DFT results

Q: What does r2SCAN meta-GGA give for Sr3Al2F12 in Ia-3d?
A: The volume is 14.5 Å³ per atom.

Task: estimate the DFT-LDA result for Ni3SnGe2 in P6/mmm.
Answer: volume 14.2 Å³ per atom

Q: What does DFT (PBEsol) give for Pt11Ge6 in P-4m2?
A: The volume is 17.0 Å³ per atom.

Task: estimate the r2SCAN meta-GGA result for TaKSe3 in Pnma.
Answer: volume 26.8 Å³ per atom

Q: What does r2SCAN+rVV10 give for HfCuCsS3 in Cmcm?
A: The volume is 23.2 Å³ per atom.

Q: What does r2SCAN meta-GGA give for AuTa36Si17C18 in R3m?
A: The volume is 13.8 Å³ per atom.

Q: What does HSE06 hybrid DFT give for ThCo2La2SrO8 in P4/nbm?
A: The volume is 14.2 Å³ per atom.

Task: estimate the r2SCAN meta-GGA result for TaVAl2B8 in Pmma.
Answer: volume 8.5 Å³ per atom

Task: estimate the r2SCAN meta-GGA result for WScN3 in R3c.
Answer: volume 11.6 Å³ per atom

Q: What does r2SCAN meta-GGA give for CuPt2Sr3 in Pnma?
A: The volume is 26.8 Å³ per atom.

Q: What does HSE06 hybrid DFT give for NaGeS2 in P2/m?
A: The volume is 24.5 Å³ per atom.

Q: What does r2SCAN meta-GGA give for B2 CoSc?
A: The volume is 15.4 Å³ per atom.
As measured, it has a volume of 15.55 Å³/atom (diffraction).

Q: What does HSE06 hybrid DFT give for Ga5O6(BO3) in Cmc21?
A: The volume is 12.2 Å³ per atom.

Task: estimate the HSE06+D3 result for Ga2GeTe in I-42d.
Answer: volume 25.6 Å³ per atom

Q: What does r2SCAN+rVV10 give for InMg3LiO5 in Cmcm?
A: The volume is 9.8 Å³ per atom.

Q: What does r2SCAN+U+rVV10 give for Mn13Ge2I24 in P-31c?
A: The volume is 33.5 Å³ per atom.

Task: estimate the r2SCAN meta-GGA result for CaSrCs2I6 in P21/c.
Answer: volume 48.3 Å³ per atom

Q: What does r2SCAN meta-GGA give for Zr5ThC5N in P21/m?
A: The volume is 13.9 Å³ per atom.

Task: estimate the r2SCAN meta-GGA result for Sr2Pb2Ti3O10 in Fmm2.
Answer: volume 13.0 Å³ per atom

Q: What does r2SCAN meta-GGA give for ZnAgLiGeO4 in Pc?
A: The volume is 12.3 Å³ per atom.

Q: What does HSE06 hybrid DFT give for hexagonal yttrium indate in P63cm?
A: The volume is 13.9 Å³ per atom.
As measured, it has a volume of 13.86 Å³/atom (diffraction).

Task: estimate the r2SCAN meta-GGA result for Ti3GeSiN6 in P21/m (spin-unpolarized).
Answer: volume 10.4 Å³ per atom

Task: estimate the r2SCAN meta-GGA result for SnZnRb2O4 in C2221.
Answer: volume 18.3 Å³ per atom

Task: estimate the r2SCAN+rVV10 result for GaCo8Ca3SrKGe7 in P4/nmm.
Answer: volume 18.5 Å³ per atom